Simulation summary

SOGGA predicts that TaMo₂ intermetallic (space group Fd-3m, #227) has a density of states N(E) averaged over approximately EF ± 0.2 eV of 1.038 states/eV per atom, a VRH shear modulus G of 61.47 GPa, a VRH-averaged elastic modulus E of 170.7 GPa, an elastic stiffness constant C11 of 317.2 GPa, an elastic stiffness constant C12 of 225.2 GPa and an elastic stiffness constant C44 of 74.60 GPa. r²SCAN+D3(BJ) predicts that 1T-HfSe2 (space group P-3m1) (-2.4% uniaxial strain along [11-20], other dimensions held) has a mean distance to the closest neighbouring atom of 2.646 angstrom, a minimum distance from Se to its nearest neighbors of 2.646 angstrom and a longest Se–neighbour distance in the first coordination sphere of 2.664 angstrom. HSE06 predicts that Au3Hg2In3Te8 (space group P-4) has a calculated electronic band gap of 0.00 eV. rVV10 gives Ca2Al2Se5 (space group P-3m1) a calculated minimum vertical band gap of 0.501 eV. PBEsol predicts that francium cesium rubidium hydride (Fr₂Cs₃RbH₆) (space group Cm, #8) has a calculated minimum vertical band gap of 1.938 eV. HSE06 gives lanthanum titanium silicide (LaTi₂Si₄) (space group I4/mmm, #139) a density of states N(E) averaged over approximately EF ± 0.2 eV of 0.305 states/eV per atom. PBEsol gives indium gallium aluminum nitride (InGaAlN₃) (space group Cmc2₁, #36) a bulk modulus B of 172 GPa. HSE06+D3 predicts that InGaSeTe (space group P3m1) has an average volume per atom of 30.6 Å³/atom. TASK predicts that Mg3Zn3S4Se2 (space group P3m1) has a CBM effective mass of 0.28 m0. PBEsol gives CdAu₂Sn intermetallic (space group Fm-3m, #225) an average volume per atom of 19.8 Å³/atom. PBEsol predicts that strontium niobium oxide (SrNb₂O₆) (space group Pbam, #55) has an average volume per atom of 13.2 Å³/atom. When SrNb2O6 (P21/c) is measured, the volume is 13.18 Å³/atom (diffraction). r2SCAN predicts that Mg₉InGa₂ intermetallic (space group P4/mmm, #123) has an average volume per atom of 20.7 Å³/atom.